We ran r²SCAN+rVV10 on ordered In0.75Ga0.25Se0.75S0.25 in P3m1 (at a pressure of 4 GPa) (remark: without LO-TO splitting) and found that its top optical phonon is 301 cm-1.
As measured, Si0.5Ge0.5 (diamond-type random alloy, Fd-3m) has a highest zone-centre phonon of 490 cm⁻¹ (film, 300 K, Raman scattering). When zincblende Si0.5Ge0.5 is calculated with GFN1-xTB (tight binding) (remark: without LO-TO splitting), the top optical phonon is 332 cm-1.